DFT results

Task: estimate the r2SCAN result for AgIn₂Sr (R3̄m, #166).
Answer: volume 28.7 Å³/atom

Q: What does r2SCAN give for SnSe3 (P21/m)?
A: The volume is 28.8 Å³/atom.

Task: estimate the GFN1-xTB (tight binding) result for ordered PbTe₀.₅Se₀.₅ (Pmma, #51).
Answer: volume 28.3 Å³/atom

Task: estimate the r2SCAN+rVV10 result for SSe₃Sn₃ (P2₁/m, #11).
Answer: volume 26.1 Å³/atom

Task: estimate the PET-OMat-S (machine-learned potential) result for C₆CrMo₂Nb₃ (C2/m, #12).
Answer: volume 10.9 Å³/atom

Q: What does PBEsol give for Ge₂MnRhSr (I4̄m2, #119)?
A: The volume is 18.3 Å³/atom.

Task: estimate the PBEsol result for ordered Cd₀.₈Zn₀.₂S₀.₂Te₀.₈ (C2, #5).
Answer: volume 30.9 Å³/atom

Task: estimate the r2SCAN result for Sr2RuCuO6 (I4/m) (remark: doubtful: it relaxed to a cell whose proportions differ from the given one's by over 8%).
Answer: volume 11.9 Å³/atom

Q: What does r2SCAN+D3(BJ) give for NbS₃Se₃Sn₂ (Cm, #8)?
A: The volume is 24.1 Å³/atom.

Task: estimate the HSE06 result for Al₅AsSe₂Te₂ (Immm, #71).
Answer: volume 21.5 Å³/atom

Measurements on TiO2 (P42/mnm) find a volume of 10.40 Å³/atom (diffraction).
Task: estimate the HSE06 result for rutile TiO2 (P42/mnm).
Answer: volume 10.3 Å³/atom

Task: estimate the r2SCAN result for CuSi₄Zr₂ (Cmcm, #63).
Answer: volume 16.0 Å³/atom

Q: What does PBEsol give for BrHORb₂ (P2₁/m, #11)?
A: The volume is 25.6 Å³/atom.

Task: estimate the r2SCAN+D3(BJ) result for ordered Rb₀.₅Na₀.₅HgBr₃ (R3̄, #148).
Answer: volume 36.0 Å³/atom

Q: What does HSE06 give for ordered Al₀.₅Ga₀.₅NbO₄ (Cm, #8)?
A: The volume is 12.0 Å³/atom.

Task: estimate the r2SCAN result for ZrTiNb2Si8 (C222).
Answer: volume 14.9 Å³/atom